stannite Cu2ZnGeS4 (I-42m): theory against experiment

Lattice constant c. Calculations give 10.62 Å with r²SCAN, 10.73 Å with HSE06 and 10.54 Å with PBEsol. In the lab it is 10.513 Å (stannite, 300 K).

Band gap. Calculations give 2.19 eV with DD-RSH-CAM, 0.45 eV with PBE, 1.48 eV with HSE03, 0.40 eV with PBEsol, 1.18 eV with TASK, 0.36 eV with BEEF-vdW, 1.74 eV with B3LYP, 0.89 eV with LAK, 1.53 eV with r2SCANh, 1.68 eV with HSE06, 0.50 eV with PBEsol+D3(BJ), 0.45 eV with LDA, 0.78 eV with r²SCAN and 1.16 eV with mBJ. In the lab it is 2.25 eV (stannite, 300 K, direct).

Density. Calculations give 4.32 g/cm³ with HSE06, 4.12 g/cm³ with B3LYP, 4.41 g/cm³ with r²SCAN, 4.41 g/cm³ with r2SCANh, 4.5 g/cm³ with HSE06+D3, 4.46 g/cm³ with r2SCAN+rVV10 and 4.486 g/cm³ with PBEsol. Experiment gives 4.354 g/cm³ (stannite, 300 K, X-ray).

Debye temperature. Calculations give 361 K with r2SCAN, from the elastic constants, 358.2 K with PBEsol, 198.1 K with CHGNet 0.3.0 (machine-learned potential), 364.9 K with r²SCAN and 343 K with PET-OMAD-S (machine-learned potential). In the lab it is 340 K (polycrystal, from elastic constants, from ultrasonic pulse-echo speeds of sound).

Lattice constant a. Calculations give 5.257 Å with PBEsol, 5.281 Å with r²SCAN and 5.307 Å with HSE06. In the lab it is 5.34 Å and 5.342 Å (stannite, 300 K).